Within GGA-PBE, orthorhombic MgSeO4 in Cmcm ((001)-plane biaxial strain: -1.5%) is found to have a longest distance from Mg to its first shell of neighbours of 2.170 Å and a strain normal to the (001) plane of 1.159 %.
Within PBE0@PBE, monoclinic Ga3PAs2 in Cc ((010)-plane biaxial strain: +1.5%) is found to have a theoretical band gap of 2.05 eV.
orthorhombic CuAg2Co in Pmm2 was studied in EAM (force field), where its shear modulus (Hill average) equals 33.84 GPa, its Young's modulus (Hill average) equals 93.26 GPa, its Poisson's ratio (Hill average) equals 0.378, its longitudinal speed of sound in a polycrystal equals 4.234 km/s, its transverse speed of sound in a polycrystal equals 1.875 km/s and its elastic Debye temperature equals 257.8 K.
Within PBE+D3+SOC, monoclinic ZnCdMg2Se4 in Pm (remark: doubtful: it includes the strain energy of another functional's geometry) is found to have an energy of formation of -0.93 eV per atom.
A nanosheet of HfSe2 (isotropic in-plane strain of -0.8%) was studied in DFT-LDA (remark: without LO-TO splitting), where its top optical phonon equals 232 cm⁻¹.
tetragonal Ga2Co3Fe3C in P4mm ((001)-plane biaxial strain: +0.5%) was studied in GGA-PBE, where its lattice constant a equals 3.790 Å, its lattice constant c equals 7.087 Å, its density equals 8.087 g/cm³, its mean distance to the nearest neighbour equals 2.181 Å, its shortest distance from Co to its first shell of neighbours equals 1.887 Å and its longest distance from Co to its first shell of neighbours equals 1.895 Å.
Within GW (G0W0 from PBE), Hf3TiO8 in I-42m is found to have a theoretical band gap of 5.44 eV.
Within B3PW91, cubic AlB3P4 in P-43m (ε_[111] = +0.5%, uniaxial) is found to have a theoretical smallest direct gap of 2.251 eV.
Within r²SCAN, FeO in Fm-3m (+4.5% uniaxial strain along [111]) is found to have a net moment of 2.00 μB per atom.
Within PET-OMat-S (machine-learned potential), rhombohedral Ni3Ag2P in R-3m is found to have a bulk modulus of 148 GPa.
rhombohedral MgGeN2 in R3m was studied in vdW-DF-cx, where its lowest optical phonon at the zone centre (negative if imaginary) equals 144.4 cm⁻¹.
chalcopyrite BeGeP2 ([001] axis strained by +3%, remaining dimensions unchanged) was studied in GGA-PBEsol (remark: without LO-TO splitting), where its top optical phonon equals 588 cm⁻¹.
tetragonal VCuKN2 in P-4m2 was studied in GGA-PBEsol, where its lattice constant a equals 3.491 Å, its lattice constant c equals 6.144 Å, its density equals 4.028 g/cm³, its mean distance to the nearest neighbour equals 2.133 Å, its shortest distance from V to its first shell of neighbours equals 1.975 Å and its longest distance from V to its first shell of neighbours equals 1.975 Å.
Within vdW-DF-C09, trigonal CoFeO2 in P3m1 (ε_[0001] = -1.5%, uniaxial) is found to have a net moment of 1.67 μB per atom.
hexagonal In3CoLu2 in P63/mmc was studied in MACE-MPA-0 (machine-learned potential), where its volume equals 21.6 Å³ per atom.
hexagonal Mn6HfGe4Si2 in P6/mmm was studied in GGA-PBE, where its energy of formation equals -0.34 eV per atom.
SmNiFeIn2 in I-4m2 was studied in MACE-MPA-0 (machine-learned potential) (remark: doubtful: it relaxed to a cell whose proportions differ from the given one's by over 8%), where its lowest optical phonon at the zone centre (negative if imaginary) equals -53.96 cm⁻¹.
Within PBE+D3(BJ), trigonal Al3Ga5S8 in P3m1 is found to have an energy of formation of -0.80 eV per atom.
Cu3Au-type AuAg3 was studied in GGA-PBEsol, where its volume equals 16.8 Å³ per atom.
Within SCAN, VNbCN in P3m1 (-3% biaxial strain in the (0001) plane) is found to have a density of states within about 0.2 eV of the Fermi level of 0.431 states/eV per atom, a mean Fermi velocity of 3.780 10⁵ m/s, an energy relative to the unstrained cell of 41.54 meV/atom and a mean in-plane stress, positive in tension of -23.88 GPa.
Within HSE06@PBE, monoclinic In2GeSiO7 in Cm is found to have a theoretical band gap of 4.24 eV.
Within DFT-LDA, cubic Ir3CoZr4Sb4 in P-43m (in the Ti4CoIr3Sb4 lattice) is found to have a theoretical band gap of 1.35 eV.
Within HSE, monoclinic Ru2GeSi in P21 (remark: doubtful: the step to a band edge, which was taken from another method's bands, may not hold here) is found to have a theoretical band gap of 0.63 eV. As measured, RuSi0.5Ge0.5 (alloy, P213) has a band gap of 0.2 eV (electrical transport).
orthorhombic SnGeSe2 in Pmn21 ((010)-plane biaxial strain: -0.75%) was studied in DFT-LDA, where its volume equals 23.0 Å³ per atom.
Within PET-OMat-S (machine-learned potential), trigonal Mo2WZrN4 in P-3m1 (remark: without LO-TO splitting) is found to have a top optical phonon of 792 cm⁻¹.
Within r²SCAN, orthorhombic Al3PtRu4NbTi in Amm2 (remark: doubtful) is found to have a density of states within about 0.2 eV of the Fermi level of 0.212 states/eV per atom.
Within r²SCAN, triclinic MoVCrO7 in P-1 is found to have a largest spin moment on one atom of 2.800 μB.
CaMgNb2P4 in P4/mmm was studied in GGA-PBE, where its density equals 4.311 g/cm³, its mean distance to the nearest neighbour equals 2.603 Å, its lattice constant a equals 5.261 Å, its lattice constant c equals 5.205 Å and its mean distance from the Nb site to its 6 nearest neighbours equals 2.621 Å.
trigonal MoTiCN in P3m1 (ε_[1-100] = +0.5%, uniaxial) was studied in DFT-LDA, where its density of states within about 0.2 eV of the Fermi level equals 0.373 states/eV per atom.
Within GGA-PBE, CuBr-V (pressure: 4 GPa) is found to have a lowest optical phonon at the zone centre (negative if imaginary) of 50.01 cm⁻¹.
Within WC, tetragonal NbPbSr2O6 in P4/mmm (remark: doubtful: it includes the strain energy of another functional's geometry) is found to have an energy of formation of -2.30 eV per atom.
Sn5C3 in P-43m was studied in DFT-LDA, where its lowest optical phonon at the zone centre (negative if imaginary) equals 86.20 cm⁻¹.